{"formula": "BeHgSn₂As₄", "sg": "I4̄2m, #121", "xc": "DFT (PBEsol)", "lowest optical phonon at the zone centre (negative if imaginary) [cm⁻¹]": 43.01}
{"formula": "Fr2KSbH2F4", "sg": "I4/mmm", "xc": "r²SCAN+D4", "lowest optical phonon at the zone centre (negative if imaginary) [cm⁻¹]": -144.2, "mean electronic relative permittivity": 3.085, "long-wavelength refractive index (mean over directions)": 1.756, "birefringence (extraordinary less ordinary index)": 0.254}
{"formula": "InCu", "sg": "P63/mmc", "xc": "PET-MAD-S 1.6 (machine-learned potential)", "lowest optical phonon at the zone centre (negative if imaginary) [cm⁻¹]": 99.43}
{"formula": "Zr₂MoCu", "sg": "P4/mmm, #123", "case": "on the lattice of Zr2MoAu", "xc": "MACE-MPA-0 (machine-learned potential)", "lowest optical phonon at the zone centre (negative if imaginary) [cm⁻¹]": 74.00}
{"formula": "PbSe", "sg": "R3m, #160", "xc": "r2SCAN meta-GGA", "lowest optical phonon at the zone centre (negative if imaginary) [cm⁻¹]": 18.90}
{"formula": "Ta₃Mo₂", "sg": "R3̄m, #166", "xc": "SevenNet-0 (machine-learned potential)", "lowest optical phonon at the zone centre (negative if imaginary) [cm⁻¹]": 88.03}
{"formula": "KRuSe₂", "sg": "R3m, #160", "xc": "PET-OMat-S (machine-learned potential)", "lowest optical phonon at the zone centre (negative if imaginary) [cm⁻¹]": 94.17}
{"formula": "TeCl₃", "sg": "Cm, #8", "case": "at 4 GPa", "xc": "r²SCAN+D3(BJ)", "lowest optical phonon at the zone centre (negative if imaginary) [cm⁻¹]": 60.89}
{"formula": "BaLa₂ZnSe₅", "sg": "I4/mcm, #140", "case": "on the lattice of BaLa2ZnS5", "xc": "DFT (PBEsol)", "lowest optical phonon at the zone centre (negative if imaginary) [cm⁻¹]": 57.59}
{"formula": "ordered Ba₂Zn₀.₅Cd₀.₅", "sg": "Cmmm, #65", "case": "-1.5% biaxial strain in the (001) plane", "xc": "HSE06 hybrid DFT", "lowest optical phonon at the zone centre (negative if imaginary) [cm⁻¹]": 38.23}
{"formula": "AlPTeSe3", "sg": "P1", "xc": "r2SCAN meta-GGA", "lowest optical phonon at the zone centre (negative if imaginary) [cm⁻¹]": 50.36, "mean electronic relative permittivity": 6.501, "long-wavelength refractive index (mean over directions)": 2.550}
{"formula": "1T-SnSe₂", "sg": "P3̄m1, #164", "case": "+3% uniaxial strain along [11-20]", "lab value": "unstrained SnSe2 (P-3m1): thermal conductivity = 0.9 W/(m K) (single crystal, along c, 300 K, laser flash), thermal conductivity = 6.9 W/(m K) (single crystal, in the basal plane, 300 K, laser flash)", "xc": "r²SCAN+D3(BJ)", "lowest optical phonon at the zone centre (negative if imaginary) [cm⁻¹]": 121.6, "mean lattice thermal conductivity at 300 K [W/(m K)]": 6.028, "lattice thermal conductivity across the c axis at 300 K [W/(m K)]": 8.341, "mean lattice thermal conductivity at 300 K with a single isotope of each element [W/(m K)]": 6.127}